We ran r²SCAN on mercury on the gallium site in Ca3GaO [Pm-3m, no. 221] (substituted fraction x = 1/7) and found that its lattice constant a is 4.777 Å, its average nearest-neighbor distance at the 12-coordinate dopant site is 3.429 Å and its relative variation of the volume per atom is 0.434 %.

We ran r²SCAN on Mg2VO3 [Immm, no. 71] and found that its lattice constant a is 2.960 Å, its unit-cell parameter b is 4.251 Å and its cell length c is 9.061 Å.

We ran r²SCAN on cobalt on the nickel site (6-fold site) in Ti4Ni7Ge6 [Im-3m, no. 229] (substituted fraction x = 1/14) and found that its lattice constant a is 7.654 Å, its average nearest-neighbor distance at the 6-coordinate dopant site is 2.377 Å and its relative variation of the volume per atom is -0.363 %.

When SrScPt2In [I-4m2] is calculated with r²SCAN, the lattice constant a is 4.359 Å and the cell length c is 12.03 Å.

When hydrogen on the oxygen site (site 1 of 8) in MgAl10O16 [R3m, no. 160] (substituted fraction x = 1/16) is calculated with r²SCAN, the lattice constant a is 5.694 Å, the cell length c is 27.13 Å, the average nearest-neighbor distance at the 4-coordinate dopant site is 1.980 Å and the relative variation of the volume per atom is 1.834 %.

We ran r²SCAN on ordered ZnS0.625Se0.375 [R3m, no. 160] and found that its lattice constant a is 3.883 Å and its cell length c is 76.23 Å.

When V2MoRu3 [P4/mmm, no. 123] is calculated with GGA-PBEsol, the lattice constant a is 2.882 Å, the cell length c is 9.818 Å, the mass density is 10.21 g/cm3, the avg. NN distance rNN is 2.557 Å and the minimum interatomic distance is 2.496 Å.

We ran rev-vdW-DF2 on Cl substituting for Se (site 1 of 5) in Hf3ZrS3Se5 [P1] (1 in 10) and found that its lattice constant a is 3.681 Å, its unit-cell parameter b is 6.371 Å, its cell length c is 12.66 Å, its average nearest-neighbor distance at the 3-coordinate dopant site is 2.663 Å and its relative variation of the volume per atom is -0.995 %.

We ran r²SCAN on aluminum on the indium site in Ti4InSnC2 [P-6m2, no. 187] (substituted fraction x = 1/4) and found that its lattice constant a is 3.141 Å, its cell length c is 13.86 Å, its average nearest-neighbor distance at the 12-coordinate dopant site is 3.057 Å and its relative variation of the volume per atom is -0.948 %.

When hafnium on the tantalum site in TaCoSi [F-43m, no. 216] (substituted fraction x = 1/8) is calculated with r²SCAN, the lattice constant a is 5.610 Å, the average nearest-neighbor distance at the 4-coordinate dopant site is 2.482 Å and the relative variation of the volume per atom is 0.969 %.

When zirconium on the iron site in L12 FePt3 (substituted fraction x = 1/8) is calculated with r²SCAN (remark: not the ground state), the lattice constant a is 3.908 Å, the average nearest-neighbor distance at the 12-coordinate dopant site is 2.806 Å and the relative variation of the volume per atom is 1.411 %.

We ran r²SCAN on La8Bi4SbTe3 [R-3m, no. 166] and found that its lattice constant a is 9.325 Å and its cell length c is 22.79 Å.

When Sn substituting for Nb in wolframite-type ScNbO4 [P2/c] (1 in 8) is calculated with r²SCAN, the lattice constant a is 4.825 Å, the unit-cell parameter b is 5.696 Å, the cell length c is 5.115 Å, the average nearest-neighbor distance at the 6-coordinate dopant site is 2.059 Å and the relative variation of the volume per atom is 0.663 %.

We ran r²SCAN on Ni2Sn [P63/mmc] and found that its lattice constant a is 4.245 Å, its cell length c is 5.225 Å, its mass density is 9.613 g/cm3, its avg. NN distance rNN is 2.505 Å and its minimum interatomic distance is 2.451 Å.

We ran r²SCAN on RhPtPd2Ga2 [Pmc21] and found that its lattice constant a is 4.072 Å, its unit-cell parameter b is 7.728 Å, its cell length c is 5.511 Å, its mass density is 12.45 g/cm3, its avg. NN distance rNN is 2.537 Å and its minimum interatomic distance is 2.515 Å.

When rhodium on the zirconium site in Th3P4-type Zr3N4 (substituted fraction x = 1/12) is calculated with r²SCAN, the lattice constant a is 6.783 Å, the average nearest-neighbor distance at the 8-coordinate dopant site is 2.335 Å and the relative variation of the volume per atom is 0.259 %.

We ran r²SCAN on zinc on the copper site in La3CuSnS7 [P6_3, no. 173] (substituted fraction x = 1/4) and found that its lattice constant a is 10.19 Å, its cell length c is 6.412 Å, its average nearest-neighbor distance at the 3-coordinate dopant site is 2.264 Å and its relative variation of the volume per atom is 1.517 %.

We ran r²SCAN+D3(BJ) on BiSbTe3 [R3m, no. 160] and found that its lattice constant a is 4.335 Å, its cell length c is 31.19 Å, its mass density is 7.003 g/cm3, its avg. NN distance rNN is 3.059 Å and its average interlayer distance d is 10.40 Å.

We ran r²SCAN on Sc6GaN7 [C2/m, no. 12] and found that its lattice constant a is 10.44 Å, its unit-cell parameter b is 3.158 Å and its cell length c is 9.495 Å.

We ran r²SCAN on nitrogen on the sulfur site (5-fold site) in RhCo8S8 [I4/mmm, no. 139] (substituted fraction x = 1/16) and found that its lattice constant a is 6.914 Å, its cell length c is 9.793 Å, its average nearest-neighbor distance at the 5-coordinate dopant site is 2.073 Å and its relative variation of the volume per atom is -0.841 %.

We ran GGA-PBEsol on Ru3Al5 [P4/mmm, no. 123] and found that its lattice constant a is 3.088 Å, its cell length c is 11.36 Å, its mass density is 6.715 g/cm3, its avg. NN distance rNN is 2.552 Å and its average nearest-neighbor distance around Ru (CN = 8) is 2.578 Å.

We ran HSE on Hf substituting for Ti in geikielite (MgTiO3) [R-3] (7.14% Hf) and found that its lattice constant a is 5.063 Å, its cell length c is 13.89 Å, its average nearest-neighbor distance at the 6-coordinate dopant site is 2.073 Å and its relative variation of the volume per atom is 0.943 %.

When ordered Hf0.5Ti0.5Te2 [P2/m, no. 10] is calculated with r²SCAN+D3(BJ), the lattice constant a is 6.643 Å, the unit-cell parameter b is 3.876 Å, the cell length c is 6.718 Å, the mass density is 7.072 g/cm3, the avg. NN distance rNN is 2.801 Å and the average nearest-neighbor distance around Hf (CN = 6) is 2.854 Å. Experiment gives it c = 6.578 Å (X-ray diffraction, on the paper's own axes).

We ran r²SCAN on platinum on the copper site (next to 5 In and 9 Ni) in Ni5Cu3In4 [P3m1, no. 156] (substituted fraction x = 1/9) and found that its lattice constant a is 4.270 Å, its cell length c is 10.63 Å, its average nearest-neighbor distance at the 14-coordinate dopant site is 2.827 Å and its relative variation of the volume per atom is 0.894 %.

We ran r²SCAN on CdHg3S2Te2 [R3m, no. 160] and found that its lattice constant a is 4.417 Å and its cell length c is 43.37 Å.

When Ni substituting for Rh in MnRhSi [Pnma] (25% Ni) is calculated with GGA-PBEsol, the lattice constant a is 5.826 Å, the unit-cell parameter b is 3.701 Å, the cell length c is 7.115 Å, the average nearest-neighbor distance at the 4-coordinate dopant site is 2.308 Å and the relative variation of the volume per atom is -3.221 %.

We ran HSE on Re substituting for Lu in M-type LuTaO4 [C2/c] (1 in 4) and found that its lattice constant a is 6.890 Å, its unit-cell parameter b is 10.94 Å, its cell length c is 4.959 Å, its average nearest-neighbor distance at the 8-coordinate dopant site is 2.350 Å and its relative variation of the volume per atom is -0.952 %.

We ran HSE on oxygen on the chlorine site (2-fold site) in MgTl2Cl4 [C2/m, no. 12] (8.33% O doping) and found that its lattice constant a is 12.87 Å, its unit-cell parameter b is 3.887 Å, its cell length c is 8.393 Å, its average nearest-neighbor distance at the 2-coordinate dopant site is 1.997 Å and its relative variation of the volume per atom is -2.588 %.

We ran HSE on lead on the strontium site (10-fold site) in palmierite-type Sr3V2O8 (substituted fraction x = 1/6) and found that its lattice constant a is 5.649 Å, its cell length c is 20.04 Å, its average nearest-neighbor distance at the 10-coordinate dopant site is 2.768 Å and its relative variation of the volume per atom is 0.616 %.

We ran r²SCAN+D3(BJ) on arsenic on the selenium site (next to 1 Mo and 2 Nb) in NbMo3S6Se2 [Pm, no. 6] (substituted fraction x = 1/4) and found that its lattice constant a is 5.625 Å, its unit-cell parameter b is 3.218 Å, its cell length c is 12.44 Å, its average nearest-neighbor distance at the 3-coordinate dopant site is 2.608 Å and its relative variation of the volume per atom is -0.359 %.

We ran r²SCAN on Pt5Ni2Si [Pbam, no. 55] and found that its lattice constant a is 5.359 Å, its unit-cell parameter b is 10.41 Å and its cell length c is 3.976 Å.

When Co2Cu2Al [I4/mmm] is calculated with GGA-PBEsol, the lattice constant a is 2.802 Å, the cell length c is 14.20 Å, the mass density is 8.102 g/cm3, the avg. NN distance rNN is 2.429 Å and the minimum interatomic distance is 2.429 Å.